With r2SCAN+rVV10, we obtain for Ni3Ti3Sb4 [I-43d] a magnetic moment of 0.00 Bohr magnetons per atom.
Calculations on Hf3Rh2Si3 [Cmcm] with PBE yield a calculated VBM–CBM gap of 0.00 eV.
With r²SCAN, we obtain for CoTa3B3 [Cmcm] a volume per atom of 11.0 A^3/atom.
With PBE, we obtain for BeHF3 [P212121] a ρ of 1.62 g/cc and an E_coh of 4.47 eV per atom.
Calculations on CdSeS [P213] with r²SCAN yield a shear elastic modulus of 24 GPa and a modulus of elasticity of 63 GPa.
Calculations on ordered Sr0.5Ca0.5Zn2 [Imm2] with r²SCAN yield an enthalpy of formation of -0.28 eV per atom.
With PBE, we obtain for Cs3Rb3Au2Te2 [R3] a magnetic moment of 0.00 Bohr magnetons per atom.
Calculations on CaMnFeGe2 [I-4m2] with r²SCAN yield a largest atom-resolved magnetic moment of 3.49 Bohr magnetons, a magnetization of 0.00 T, an absolute DOS spin polarization at E_F of 0.0 % and an energy advantage of parallel spin alignment over the best alternative arrangement of -73 meV per magnetic atom.
Calculations on TaMnSr2O6 [I4/m] with r2SCAN+U+rVV10 yield a ρ of 6.80 g/cc and a decomposition energy ΔE_d (compound minus competing phases) of -28 meV atom⁻¹.
With r²SCAN, we obtain for CoNi3KO8 [R-3m] (spin-restricted) a volume per atom of 13.3 A^3/atom.
With r2SCAN+rVV10, we obtain for BeLiN [P63/mmc] a volume per atom of 7.7 A^3/atom. In experiments on BeLiN (P21/c), the volume is 8.58 Å³/atom (diffraction).
Calculations on RbEuAs2O7 [R3m] with the Hubbard-I limit (on PBEsol, with multiplets scaled to measurement) yield a Ln valence from DFT+Hubbard-I of 3 and an E_CT (VB → 4f) of 3.59 eV.